Calculated properties

[HISS] rhombohedral Ti2InN [R3m], (11-20) surface plane, 9.1 Å film: calculated band gap = 0.00 eV [experimental value: bulk Ti2InN (Cr2AlC type, P63/mmc): band gap 0 eV (a metal, no gap)]
[r2SCAN+SOC] HfGe [Fm-3m]: calculated band gap = 0.00 eV [experimental value: HfGe (Pnma): band gap 0 eV (metallic, no gap)]
[HSEsol] hexagonal Co3PtNi3 [P6_3/m], (0001) surface plane, 10.2 Å film: calculated band gap = 0.00 eV
[HISS] orthorhombic Zr4TiZn [Cmmm]: calculated band gap = 0.00 eV
[HSE06] trigonal Ba2SH2 [P-3m1], (10-11) surface plane, 10.2 Å film: calculated band gap = 3.01 eV
[LDA] Sc2Al3Ge2, (100) film, about 10 Å thick (on the ordered crystal's own axes): calculated band gap = 0.00 eV
[vdW-DF-C09] orthorhombic Fe2Pt3Al [Cmmm]: calculated band gap = 0.00 eV
[PBEsol+DMFT] monoclinic V2Se3 [Cm], (010) surface plane, 15.5 Å film: calculated band gap = 0.00 eV